Simulation summary

formula, symmetry, system, method, remark, result, experiment
HfNi2Si2, No. 129, -, vdW-DF2, -, density of states within about 0.2 eV of the Fermi level 0.428 states/eV per atom, -
Sc2S3, No. 70, "(0 1 0) face, film 10.3 angstroms in thickness", HSE, -, electron affinity 4.01 eV, -
CuSeO4, No. 15, "neutral He interstitial defect, 36-site supercell, all Δμ = 0 relative to the elemental phases", HSE, doubtful: it includes the strain energy of another functional's geometry, defect formation energy 0.32 eV, -
ordered In0.5Ga0.5As, No. 38, -, GGA-PBEsol, -, density of states within about 0.4 eV of the Fermi level 0.342 states/eV per atom, -
TiPt3SSe7, No. 8, "In substitutional on Pt (site 3 of 3), substitution level 1/6", PBEsol+DMFT, -, largest lasting moment of a d shell in the paramagnet 0.061 μB; largest instantaneous moment of a d shell 1.465 μB, -
Ba2BiTaO6, No. 148, "W substitutional on Ba, substitution level 1/6", HLE17, -, calculated gap between filled and empty levels 1.250 eV, -
Ca2SnS4, No. 40, "neutral S self-interstitial, 28-site supercell, all Δμ = 0 relative to the elemental phases", optB88-vdW, doubtful: it includes the strain energy of another functional's geometry, defect formation energy 0.41 eV, -
ordered W0.5Mo0.5S0.5Te1.5, No. 156, "Sb substitutional on S (next to 3 Mo), substitution level 1/6", r²SCAN+rVV10, -, substitution energy 1.84 eV, -
Ti8ZnSb2, No. 2, "neutral vacancy on the Ti sublattice (site 3 of 4), supercell size: 33 atoms", r²SCAN, -, mean outward shift of the defect site's first shell of neighbours -0.027 Å; largest shift of a host atom 0.183 Å, -
chalcopyrite CuAlTe2, -, "Ge substitutional on Te, 25% Ge-doped", HSE, -, calculated widest gap near the Fermi level 1.419 eV; calculated gap between filled and empty levels 1.419 eV, undoped CuAlTe2 (I-42d): band gap = 2.06 eV
SnGe2, No. 12, -, PET-MAD-S 1.6 (machine-learned potential), -, energy of formation 0.04 eV per atom, -
MoPt4Ni3, No. 12, "neutral vacancy on the Ni sublattice (next to 4 Mo and 8 Pt), supercell size: 32 atoms", GGA-PBEsol, doubtful: it relaxed to a cell whose proportions differ from the given one's by over 8%, density of states within about 0.4 eV of the Fermi level 1.360 states/eV per atom; spin polarisation near the Fermi level -8.14 %; net spin moment of the cell 1.995 μB; largest spin moment on one atom 0.235 μB, -
Mg3Y2Cu, P63/mmc, "(10-10) surface, 10.2 Å film", r²SCAN, -, surface energy 0.96 J/m², -
MgMnBi2S4Cl2, No. 12, "neutral vacancy on the Bi sublattice, 30-site supercell, all Δμ = 0 relative to the elemental phases", r²SCAN+rVV10, not the ground state, defect formation energy 2.80 eV, -
Hf2VS4Te2, C2/m, -, r²SCAN+D3(BJ), doubtful, density of states within about 0.2 eV of the Fermi level 0.293 states/eV per atom, -
Hf6VAs2, No. 189, "(10-10) face, film 12.7 angstroms in thickness", r²SCAN+SOC, -, density of states within about 0.2 eV of the Fermi level 0.826 states/eV per atom, -